Ge1 Hg1 Se1 Te1 (P-6m2, #187) was studied in optB88-vdW, where its energy of formation equals 0.01 eV/atom.
Zn3SSe2 (Cmc21) was studied in DFT-PBEsol (remark: without LO-TO splitting), where its top optical phonon equals 313 cm-1.
La2RhAu (R3m) was studied in DFT-HSE06, where its calculated band gap equals 0.00 eV.
Cr1 Pt4 V1 (Pmmm, #47) (-1.5% uniaxial strain along [010]) was studied in SevenNet-l3i5 (machine-learned potential) (remark: without LO-TO splitting), where its top optical phonon equals 243 cm-1.
Within HISS, Rb5NaO2Te (P4/mmm) is found to have a mean electron mass of 0.49 m_e.
Hf1 Mg1 Rh4 Zn2 (P4/mmm, #123) was studied in HISS, where its calculated band gap equals 0.00 eV.
Within DFT (LDA), C3 Pb2 Si3 (Pm, #6) is found to have an energy of formation of 0.37 eV/atom.
Within DFT-r2SCAN, Cd4 S3 Te1 (P-4m2, #115) is found to have an energy of formation of -0.73 eV/atom.
As1 Au1 Ba1 Ca1 (F-43m, #216) was studied in DFT-PBEsol, where its hole mass (harmonic mean over directions) equals 0.249 m_e, its shear modulus (Hill average) equals 20.13 GPa, its Young's modulus (Hill average) equals 52.98 GPa, its elastic constant C11 equals 94.69 GPa and its elastic constant C12 equals 24.67 GPa.
Experimentally, CdO (rocksalt, Fm-3m) has a highest zone-centre phonon of 262 cm⁻¹ (infrared measurements). Within DFT (LDA), CdO (R3m) (remark: without LO-TO splitting) is found to have a top optical phonon of 475 cm-1.
CaTiF6 (calcium hexafluorotitanate) (R-3, #148) was studied in DFT-PBEsol, where its lowest optical phonon at the zone centre (negative if imaginary) equals 20.28 cm⁻¹.
C1 Ge4 Pb1 (P3m1, #156) was studied in DFT-PBEsol, where its volume equals 19.7 Å³/atom.